Simulation summary

Crystal & Space group & System & Theory & Remark & Result & experiment \\
\hline
beta-ruthenium tetraphosphide & P-1, #2 & - & PBEsol & - & theoretical minimum direct energy gap 1.312 eV & band gap 0.64 eV (h, triclinic, powder, 400 to 550 K, thermal gap, twice the resistivity activation energy, resistivity vs temperature) \\
SnGe3O4 & I4mm, #107 & - & rVV10 & - & formation energy -1.27 eV/atom & - \\
diarsenic triselenide (As2Se3) & P21/c, #14 & isolated sheet, 1L & LDA & - & electron affinity χ 4.09 eV & - \\
Mn6Ni16P7 & Fm-3m, #225 & Cl_P center (site 1 of 2), site fraction 1/7 & LDA & - & N(E) within ~0.4 eV of E_F 0.549 states/eV per atom; electron spin polarization in an energy window around E_F -17.45 %; net spin magnetic moment per cell 22.36 μB; largest atomic spin magnetic moment 3.314 μB & - \\
Pt3SeS5 & R3, #146 & - & PBE+D3(BJ) & - & formation energy -0.44 eV/atom & - \\
W2TaMo & Ama2, #40 & - & PBE & - & V/N 16.9 Å³ per atom & - \\
PbFCl-type barium hydride chloride & - & (100) facet, 4.4 Å slab & HSE06 & - & theoretical minimum direct energy gap 5.229 eV & - \\
B4N2AsP & P1, #1 & C_N center (site 1 of 2), 25% C-doped & LDA & - & N(E) within ~0.4 eV of E_F 0.070 states/eV per atom & - \\
Ca2ZrHfO6 & R3m, #160 & - & PBEsol & - & harmonic mean of the directional hole effective masses 1.434 mₑ & - \\
iridium ditelluride (IrTe2) & C2/m, #12 & - & r2SCAN+rVV10 & doubtful: it includes the strain energy of another functional's geometry & formation energy -0.36 eV/atom & - \\
K2TaNbO6 & Fm-3m, #225 & Na_K center, site fraction 1/6 & PBEsol & doubtful: it includes the strain energy of another functional's geometry & energy of substitution 0.29 eV & - \\
SiTeS & I212121 & - & PBE & - & theoretical band gap E_g 1.16 eV & - \\
GeCu2O4 & Fddd, #70 & Li_Cu center, site fraction 1/8 & PET-OMat-S (machine-learned potential) & - & energy of substitution -2.44 eV & - \\
WMoO6 & P4mm, #99 & W-site vanadium, site fraction 1/4 & vdW-DF-C09 & doubtful: it includes the strain energy of another functional's geometry & energy of substitution 1.23 eV & - \\
FeB & - & (001) film, about 8 Å thick, with Ni for the outermost Fe & revPBE & - & N(E) within ~0.2 eV of E_F 0.651 states/eV per atom; electron spin polarization in an energy window around E_F -31.40 %; largest atomic spin magnetic moment 1.775 μB & - \\
RuCuAl & F-43m, #216 & neutral V_Ru center, 24-atom supercell, referenced to the pure elements & PBEsol & - & formation energy E_f -0.72 eV & - \\
FeAl & Pm-3m & (110) surface, 6.1 Å film & PBE & - & N(E) within ~0.2 eV of E_F 1.257 states/eV per atom; electron spin polarization in an energy window around E_F -69.98 %; largest atomic spin magnetic moment 1.937 μB & - \\
chalcopyrite zinc germanium diarsenide & - & Se_As center, +3% (001) epitaxial strain, dopant fraction 1/16 & vdW-DF-cx & doubtful: it includes the strain energy of another functional's geometry & energy of substitution 0.11 eV & - \\
3R-MoS2 & R3m & sheet, 1 layer & LAK & - & E_vac − E_VBM 6.16 eV & MoS2 (2H monolayer, P63/mmc): ionisation energy 6.02 eV (monolayer, UPS) \\
YScTa2O8 & P2, #3 & - & MACE-MPA-0 (machine-learned potential) & - & V/N 12.6 Å³ per atom & - \\
MoFeP & Pnma, #62 & (001) facet, 13.3 Å slab & PBE & doubtful & N(E) within ~0.2 eV of E_F 1.006 states/eV per atom & - \\
MoSSe & Cm & - & PBE+D3(BJ) & - & formation energy -0.85 eV/atom & - \\
Al4As3P & Pm, #6 & - & PBE & - & polycrystalline longitudinal elastic wave velocity v_l 5.959 km s⁻¹; polycrystalline shear wave velocity 3.409 km s⁻¹; Debye temperature Θ_D from the average sound velocity 392.5 K & - \\
CdB4Sn & Pmmm, #47 & As_Sn center, 25% As-doped & rev-vdW-DF2 & doubtful & N(E) within ~0.4 eV of E_F 0.323 states/eV per atom & - \\
strontium titanium trioxide (SrTiO3) & P4mm, #99 & - & PBEsol & - & V/N 11.8 Å³ per atom & SrTiO3 (Pm-3m): volume 11.91 Å³/atom (diffraction) \\
Fe2SeS & - & isolated sheet & r2SCAN & doubtful & formation energy -0.17 eV/atom & - \\
CoNi & P4/mmm, #123 & (110) facet, 6.9 Å slab & LDA (VWN) & doubtful: it includes the strain energy of another functional's geometry & surface energy σ 3.06 J/m2 & - \\
Zn3CdTeSe2S & Cm, #8 & - & PET-OMAD-S (machine-learned potential) & - & formation energy -0.58 eV/atom & - \\
Cd3ZnSe4 & Cm, #8 & (010) facet, 4.2 Å slab & PBEsol & - & E_vac − E_VBM 5.92 eV & - \\
PdNiGe & P4/nmm & neutral Ni-on-Ge antisite, 24-atom cell & PBEsol & - & N(E) within ~0.4 eV of E_F 0.466 states/eV per atom; electron spin polarization in an energy window around E_F -31.76 %; net spin magnetic moment per cell 1.579 μB; largest atomic spin magnetic moment 0.785 μB & - \\
Ge2Si3C5 & R3m, #160 & neutral V_Si center (site 1 of 3), 40-atom supercell, referenced to the pure elements & PBEsol & - & formation energy E_f 5.94 eV & - \\
HfTi2N3 & I4/mmm, #139 & (110) facet, 4.3 Å slab & PBEsol & - & N(E) within ~0.2 eV of E_F 0.476 states/eV per atom & - \\